First-principles data

crystal	symmetry	system	method	V/N [Å³ per atom]	experiment
bct indium	-	[100] axis strained uniaxially by +3%	GGA-PBE	27.6	unstrained In (I4/mmm): volume 26.02 Å³/atom (diffraction)
NaZnGe	P4/nmm	-	GGA-PBEsol	19.9	-
body-centered cubic vanadium	-	[001] axis strained uniaxially by +1%	GGA-PBE	13.5	unstrained V (Im-3m): volume 13.78 Å³/atom (diffraction)
boron nitride	F-43m	[110] axis strained uniaxially by +1.2%	TPSS	6.0	unstrained BN (F-43m): volume 5.91 Å³/atom (diffraction)
TaTiC2	P-6m2	-	r2SCAN+SOC	12.5	-
CuRh	P-3m1	-	GGA-PBEsol	12.7	-
ordered Si0.5Ge0.5	P-6m2	(10-10)-plane biaxial strain: -1.2%	Tersoff (force field)	20.9	-
ordered MoSb0.5P0.5	P-6m2	-	PET-MAD-S 1.6 (machine-learned potential)	16.8	-